First-principles data

| formula | space group | method | n_r2SCAN | Δn (r2SCAN) | expt. |
|---|---|---|---|---|---|
| NaLiB2C2N2H6 | P-3m1, #164 | r2SCAN, on the structure from HSE06, of the electrons alone, at long wavelengths | 1.554 | 0.181 | - |
| cubic perovskite LiBaF3 | - | r2SCAN, on the structure from HSE06, of the electrons alone, at long wavelengths | 1.579 | 0.000 | refractive index = 1.544 (powder, at 589 nm, grain immersion) |
| BaPtSe (barium platinum selenide) | Cmcm, #63 | r2SCAN, on the structure from HSE06, of the electrons alone, at long wavelengths | 2.992 | 0.842 | - |
| Na2B2O3(OH)2 | P2/c | r2SCAN, on the structure from HSE06, of the electrons alone, at long wavelengths | 1.522 | 0.167 | - |
| K2Ti6O13 (potassium titanium oxide) | C2/m, #12 | r2SCAN, on the structure from r2SCAN, of the electrons alone, at long wavelengths | 1.993 | 0.392 | - |
| CdAsP | I212121, #24 | r2SCAN, on the structure from r2SCAN+rVV10, of the electrons alone, at long wavelengths | 3.333 | 0.425 | - |
| BiHg2BeF7 (bismuth mercury beryllium fluoride) | Cc, #9 | r2SCAN, on the structure from HSE06, of the electrons alone, at long wavelengths | 1.726 | 0.267 | - |
| NaInTi2O6 (sodium indium titanium oxide) | Pmc21, #26 | r2SCAN, on the structure from r2SCAN, of the electrons alone, at long wavelengths | 2.368 | 0.058 | - |
| SbAsO3 | Pbca | r2SCAN, on the structure from r2SCAN+rVV10, of the electrons alone, at long wavelengths | 2.068 | 0.207 | - |
| Bi8GaB23S48 | P1, #1 | r2SCAN, on the structure from r2SCAN+rVV10, of the electrons alone, at long wavelengths | 2.352 | 0.465 | - |
| MoAs2Te2 | P3m1, #156 | r2SCAN, on the structure from HSE06, of the electrons alone, at long wavelengths | 3.299 | 1.643 | - |
| NaLuTi2O6 (sodium lutetium titanium oxide) | R3, #146 | r2SCAN, on the structure from HSE06, of the electrons alone, at long wavelengths | 2.120 | 0.195 | - |
| GaAs (gallium arsenide) | - | r2SCAN, on the structure from r2SCAN+rVV10, of the electrons alone, at long wavelengths | 3.385 | 0.000 | refractive index = 3.6 (cubic -43m) |
| Cs2TiW3O12 | R-3m | r2SCAN, on the structure from HSE06, of the electrons alone, at long wavelengths | 2.310 | 0.002 | - |
| LiPb3BiO5 (lithium lead bismuth oxide) | Cm, #8 | r2SCAN, on the structure from HSE06, of the electrons alone, at long wavelengths | 2.087 | 0.183 | - |
| K2Hf(BO3)2 | P-3 | r2SCAN, on the structure from r2SCAN, of the electrons alone, at long wavelengths | 1.674 | 0.172 | - |
| CaThSbAs | R3m, #160 | r2SCAN, on the structure from HSE06, of the electrons alone, at long wavelengths | 3.677 | 0.424 | - |